Simulation summary

monoclinic MgGeO₃ in Cm; MACE-MPA-0 (machine-learned potential); lowest optical phonon at the zone centre (negative if imaginary) 102.4 cm⁻¹
rhombohedral BaAl₂NbO₆ in R32; MACE-MPA-0 (machine-learned potential); lowest optical phonon at the zone centre (negative if imaginary) -287.4 cm⁻¹
α-cristobalite SiO₂; PBEsol; lowest optical phonon at the zone centre (negative if imaginary) 43.92 cm⁻¹; mean electronic relative permittivity 2.252; long-wavelength refractive index (mean over directions) 1.501; birefringence (extraordinary less ordinary index) -0.007; vs experiment: electronic permittivity 2.2 (along c), refractive index 1.487 (low-cristobalite, at 589 nm, 298 K, synthetic, mean index, white light, immersion), size of the birefringence 0.003 (α-cristobalite, single crystal, average value for the natural mineral)
In2AlP2Sb in I-4m2, -0.75% biaxial strain in the (001) plane; PET-MAD-S 1.6 (machine-learned potential); lowest optical phonon at the zone centre (negative if imaginary) 45.35 cm⁻¹